PET-OMAD-S (machine-learned potential) gives NaLiTe (#129) a lowest q = 0 optical phonon frequency ν_opt (minus sign if imaginary) of 68.52 cm^-1, an average lattice thermal conductivity at room temperature of 2.072 W/(m K), a lattice thermal conductivity perpendicular to the c axis at room temperature of 2.218 W/(m K), a lattice thermal conductivity in the c direction at room temperature of 1.782 W/(m K) and a mean phonon thermal conductivity κph at room temperature, excluding phonon-isotope scattering of 2.140 W/(m K).
r2SCAN predicts that Na2HgSiTe4 (#121) has a lowest q = 0 optical phonon frequency ν_opt (minus sign if imaginary) of 25.18 cm^-1.
PET-MAD-S 1.6 (machine-learned potential) predicts that Ga2AlN2As (#156) (at 6 GPa) has a lowest q = 0 optical phonon frequency ν_opt (minus sign if imaginary) of 44.29 cm^-1.
PBEsol predicts that BeMgZn2S4 (#111) has a lowest q = 0 optical phonon frequency ν_opt (minus sign if imaginary) of 90.26 cm^-1, a mean high-frequency relative permittivity of 5.420, a long-wavelength index of refraction (isotropic average) of 2.328 and an optical birefringence (extraordinary minus ordinary) of 0.000.
SevenNet-0 (machine-learned potential) predicts that VRuCoSi3 (R3m) (-1% biaxial strain in the (0001) plane) has a lowest q = 0 optical phonon frequency ν_opt (minus sign if imaginary) of 74.91 cm^-1.
r2SCAN predicts that TiTaCr4 (#216) (-1% biaxial strain in the (110) plane) has a lowest q = 0 optical phonon frequency ν_opt (minus sign if imaginary) of 178.3 cm^-1.
PBEsol predicts that Ga7P3As2Sb2 (R3m) (+2.4% shear strain between [11-20] and [0001]) has a lowest q = 0 optical phonon frequency ν_opt (minus sign if imaginary) of 30.99 cm^-1.
PET-OMat-S+D3(BJ) (machine-learned potential) predicts that As4Se3 (#62) has a lowest q = 0 optical phonon frequency ν_opt (minus sign if imaginary) of 25.98 cm^-1.
PBEsol gives BAl3P3As (#156) a lowest q = 0 optical phonon frequency ν_opt (minus sign if imaginary) of 65.98 cm^-1.
MACE-MPA-0 (machine-learned potential) gives Ag2CdPbS2Se2 (#42) (+3.6% shear strain between [100] and [010]) a lowest q = 0 optical phonon frequency ν_opt (minus sign if imaginary) of 32.78 cm^-1.
PBEsol gives La4Ti3O12 (#148) (+1.2% biaxial strain in the (11-20) plane) a lowest q = 0 optical phonon frequency ν_opt (minus sign if imaginary) of 69.49 cm^-1, a mean high-frequency relative permittivity of 6.076 and a long-wavelength index of refraction (isotropic average) of 2.465.
r2SCAN predicts that Ag4SrSb2 (#166) has a lowest q = 0 optical phonon frequency ν_opt (minus sign if imaginary) of 41.60 cm^-1.
Experimentally, unstrained Sr3Ti2O7 (I4/mmm) has an electronic permittivity of 4.7 (powder, infrared reflectivity fit). r2SCAN gives Ruddlesden–Popper Sr3Ti2O7 (I4/mmm) (+1.5% shear strain between [100] and [001]) a lowest q = 0 optical phonon frequency ν_opt (minus sign if imaginary) of 85.75 cm^-1, a mean high-frequency relative permittivity of 4.904 and a long-wavelength index of refraction (isotropic average) of 2.214.
SevenNet-l3i5 (machine-learned potential) gives Nb6Cr (C2/m) (+0.5% uniaxial strain along [100]) a lowest q = 0 optical phonon frequency ν_opt (minus sign if imaginary) of 84.54 cm^-1.
PBEsol predicts that ordered Ba0.5Sr0.5Te (#160) has a lowest q = 0 optical phonon frequency ν_opt (minus sign if imaginary) of 75.07 cm^-1, an average lattice thermal conductivity at room temperature of 3.311 W/(m K), a lattice thermal conductivity perpendicular to the c axis at room temperature of 3.106 W/(m K), a lattice thermal conductivity in the c direction at room temperature of 3.720 W/(m K) and a mean phonon thermal conductivity κph at room temperature, excluding phonon-isotope scattering of 3.365 W/(m K).
r2SCAN predicts that Ti4Ir (#87) has a lowest q = 0 optical phonon frequency ν_opt (minus sign if imaginary) of 148.7 cm^-1.
PBEsol predicts that K2TlInI4 (#10) has a lowest q = 0 optical phonon frequency ν_opt (minus sign if imaginary) of 20.25 cm^-1, a mean high-frequency relative permittivity of 4.285 and a long-wavelength index of refraction (isotropic average) of 2.070.
r2SCAN gives Rb2AgF3 (#71) a lowest q = 0 optical phonon frequency ν_opt (minus sign if imaginary) of -59.57 cm^-1, a mean high-frequency relative permittivity of 2.405 and a long-wavelength index of refraction (isotropic average) of 1.551.
r2SCAN+D3(BJ) gives MgSc2SnN4 (I-42m) a lowest q = 0 optical phonon frequency ν_opt (minus sign if imaginary) of 192.8 cm^-1, a mean high-frequency relative permittivity of 5.664, a long-wavelength index of refraction (isotropic average) of 2.380 and an optical birefringence (extraordinary minus ordinary) of 0.014.
PBEsol gives LaCuS2 (P3m1) (at 1 GPa) a lowest q = 0 optical phonon frequency ν_opt (minus sign if imaginary) of 78.16 cm^-1, a mean high-frequency relative permittivity of 9.030, a long-wavelength index of refraction (isotropic average) of 3.005 and an optical birefringence (extraordinary minus ordinary) of -0.013.
SOGGA gives cubic SrFeO3 (+3% biaxial strain in the (110) plane) a lowest q = 0 optical phonon frequency ν_opt (minus sign if imaginary) of 128.3 cm^-1.
r2SCAN+D3(BJ)-ATM predicts that KAsF4 (#5) (-0.75% biaxial strain in the (001) plane) has a lowest q = 0 optical phonon frequency ν_opt (minus sign if imaginary) of 100.1 cm^-1, a mean high-frequency relative permittivity of 2.175 and a long-wavelength index of refraction (isotropic average) of 1.475.
PET-MAD-S 1.6 (machine-learned potential) gives Al4PBiSb2 (#160) a lowest q = 0 optical phonon frequency ν_opt (minus sign if imaginary) of 38.73 cm^-1.
PBEsol predicts that Ba3SrNb2O9 (P-3m1) (-4.5% biaxial strain in the (10-10) plane, other dimensions held) has a lowest q = 0 optical phonon frequency ν_opt (minus sign if imaginary) of -158.0 cm^-1.